MoAl₂ (No. 123), -0.75% (001) biaxial strain / EAM (force field) / volume: 21.8 Å³/atom
Au4VO4 (I-42m) / PBEsol / volume: 14.9 Å³/atom
TiTaNbN3 (Imm2) / PET-MAD-S 1.6 (machine-learned potential) / volume: 10.3 Å³/atom
Pt₂Ni₂SiGe₃ (No. 6), +3% (001) biaxial strain / PBEsol / volume: 14.7 Å³/atom
Ba2PbZr3O9 (P4/mmm), at 2.5 GPa / PET-MAD-S 1.6 (machine-learned potential) / volume: 14.5 Å³/atom
TaNbMo₂P₄ (No. 44), -0.8% (100) biaxial strain / PET-OMat-S (machine-learned potential) / volume: 15.1 Å³/atom
Pb2Sn2S2TeSe (Pmm2), +3% biaxial strain in the (001) plane / PET-MAD-S 1.6 (machine-learned potential) / volume: 30.7 Å³/atom
Pb₆ZnSe₇ (No. 166) / PBEsol / volume: 26.8 Å³/atom
WCrB₈ (No. 12), -1.5% (100) biaxial strain / PET-OMat-S (machine-learned potential) / volume: 7.9 Å³/atom
HfNbMo2C2 (P3m1) / r2SCAN / volume: 13.7 Å³/atom
LiPrTl₂ (No. 166) / MACE-MPA-0 (machine-learned potential) / volume: 26.5 Å³/atom
W₇Co (No. 65) / r2SCAN / volume: 15.4 Å³/atom
ScAlO₃ (No. 221) / PBE / volume: 9.7 Å³/atom; vs experimental value: ScAlO3 (Pnma): volume = 9.30 Å³/atom (283 K, diffraction)
SnSiO₄ (No. 4) / SevenNet-0 (machine-learned potential) / volume: 19.1 Å³/atom
BaPbZr₂O₆ (No. 38), +3% (001) biaxial strain / MACE-MPA-0+D3(BJ) (machine-learned potential) / volume: 15.6 Å³/atom
CaCu5-type LaCo₅ / MACE-MPA-0 (machine-learned potential) / volume: 14.6 Å³/atom; vs experimental value: volume = 14.96 Å³/atom (diffraction)
Ga₃AlO₆ (No. 8), under an applied pressure of 8 GPa / SevenNet-0 (machine-learned potential) / volume: 10.2 Å³/atom
FeAl (Pm-3m) / MEAM (force field) / volume: 12.4 Å³/atom; vs experimental value: volume = 12.32 Å³/atom (diffraction)
GaAl2As3 (P3m1), +2.4% biaxial strain in the (0001) plane / PET-MAD-S 1.6+D3(BJ) (machine-learned potential) / volume: 23.4 Å³/atom
HfTi₃Si₈ (No. 21) / LDA / volume: 14.1 Å³/atom
WMo₃N₄ (No. 187) / PBEsol / volume: 9.9 Å³/atom
PtNi₃GeSi₃ (No. 6), uniaxially strained by +1.5% along [001] / r2SCAN / volume: 13.2 Å³/atom
Sn₄C₉Si₃ (No. 156) / LDA / volume: 12.5 Å³/atom
HfWC₂ (No. 123) / PET-MAD-S 1.6 (machine-learned potential) / volume: 11.1 Å³/atom
Zr₆GaSn (No. 187) / PBE / volume: 21.6 Å³/atom
Pb2NiWO6 (Fm-3m), -1% uniaxial strain along [001] / PBEsol / volume: 12.3 Å³/atom
ScPb₂NbO₆ (No. 38), -1% (001) biaxial strain / LAK / volume: 14.4 Å³/atom
ε-CoSi, uniaxially strained by -1% along [001] / GFN1-xTB (tight binding) / volume: 11.4 Å³/atom
Ga₅P₂As₂Sb (No. 160), -2.4% (101̄0) biaxial strain / PBE / volume: 23.0 Å³/atom
Pb4C3Ge (P-4m2) / PBEsol / volume: 21.5 Å³/atom
Fe7Ni (P-6m2), -3% uniaxial strain along [0001] / EAM (force field) / volume: 11.6 Å³/atom
Ca₂HfSnO₆ (No. 123) / PBE / volume: 13.6 Å³/atom